compound, symmetry, case, method, remark, volume [Å³ per atom], lab value
HfSn3S8, P3m1, -, r²SCAN+D3(BJ), -, 22.9, -
NiPt₇, Fm-3m, -1% [111] uniaxial strain, MACE-MPA-0 (machine-learned potential), -, 15.2, -
Al₂Ag₇, P-3m1, -, r²SCAN, -, 16.8, -
TiMgN₂, R-3m, -, SevenNet-0 (machine-learned potential), -, 10.0, -
Y7LuC3N, R3m, at 3 GPa, PET-OMat-S (machine-learned potential), -, 21.2, -
UKF₆, R-3, -, r²SCAN, -, 16.0, -
CaIrO3-type ZnGeO₃, -, -, rigid-ion Morse (force field), -, 9.3, -
Xe, Fm-3m, -, r²SCAN+D3(BJ), -, 61.2, -
SeO₂, Pmc2₁, -, r²SCAN+D3(BJ), -, 14.0, "SeO2 (P42/mbc): volume 14.58 Å³/atom (139 K, diffraction)"
Ag₂Au₅Zr, I4/mmm, -, LAK, -, 19.6, -
Cr₃V₂, I4/mmm, -3% (001) biaxial strain, r²SCAN, -, 11.5, -
Pt₂Se₃, R-3m, -1% (0001) biaxial strain, r²SCAN+D3(BJ), -, 20.0, -
PtHfTe₄, P2/m, -, LDA, -, 26.7, -
Hf₂N₂O, C2/m, +2% (001) biaxial strain, PET-OMat-S+D3(BJ) (machine-learned potential), -, 12.0, -
CdZn4Se4Te, R3m, +1% biaxial strain in the (0001) plane, HSE06, -, 25.7, -
Na2CaHfTe4, P2/m, -, r²SCAN, -, 30.6, -
C2N2O2Se, Pnma, at 1 GPa, PET-MAD-S 1.6+D3(BJ) (machine-learned potential), -, 14.3, -
Ge₃PbC₆, R3m, -, rev-vdW-DF2, -, 12.1, -
RhPbF₆, R-3m, -, PBEsol, -, 13.2, -
WSeS, C2/m, "ordered, space group C2/m, 55% unlike pairs", GFN1-xTB (tight binding), doubtful: it relaxed to a cell whose proportions differ from the given one's by over 8%, 17.9, -
Pt₄Zr₂HfGe₂Si₂, Immm, -, HSEsol, -, 16.2, -
Al₂Pt₆Ni₃Ir, P3m1, -, BEEF-vdW, -, 14.6, -
Ag2GeSiTe4, Fmm2, -1% uniaxial strain along [001], HSE06, -, 30.8, -
ordered Sb₃Te₀.₅Se₁.₅, Pm, +3.6% (100) biaxial strain, r²SCAN, -, 31.2, -
chalcopyrite ZnSnAs2, I-42d, -1.5% biaxial strain in the (001) plane, N12, -, 24.7, unstrained ZnSnAs2 (I-42d): volume 25.04 Å³/atom (diffraction)
ZrBaN₂, P4/nmm, -1.5% [001] uniaxial strain, PET-OMAD-S (machine-learned potential), -, 17.7, -
C₂H₁₀BN, P2₁/c, 3 GPa, SevenNet-l3i5+D3(BJ) (machine-learned potential), -, 6.7, -
CrNb₅, Cmmm, +1% (001) biaxial strain, r²SCAN, -, 17.1, -
scheelite-type WBaO₄, -, -, PBEsol, -, 16.5, -
W3Mo4, I4/mmm, -, PBEsol, -, 15.5, -
ordered Ga₀.₇₅Al₀.₂₅P₀.₂₅As₀.₇₅, Pmm2, -3% [100] uniaxial strain, SCAN, -, 21.8, -
Ag₃AuBa₂Ge₄, P-4m2, 6 GPa, PBEsol, -, 20.8, -